DFT results

| compound | symmetry | method | remark | E_form [eV atom⁻¹] | expt. |
|---|---|---|---|---|---|
| ThSi2 | I4/mmm | r²SCAN | - | -0.2 | ThSi2 (Cc (tetragonal, α), I41/amd): formation enthalpy -42 kcal/mol (298 K) |
| Ni2SiO5 | Cmc21 | PBE+U | - | -1.7 | - |
| MoFeB | Fmmm | DFT-LDA | doubtful: it includes the strain energy of another functional's geometry | -0.2 | - |
| Y2Pb2O7 | Fd-3m | GGA-PBE | - | -1.8 | - |
| BaSrZr2O6 | Amm2 | GGA-PBEsol | - | -3.4 | - |
| TiSiC2 | P3m1 | PET-OMat-S (machine-learned potential) | - | -0.2 | - |
| In4Ga3ScN8 | Pm | MACE-MPA-0 (machine-learned potential) | - | -0.3 | - |
| pseudobrookite-type MgTi2O5 | - | SevenNet-l3i5 (machine-learned potential) | - | -3.0 | formation enthalpy -2509 kJ/mol (298 K, NIST-JANAF thermochemical tables) |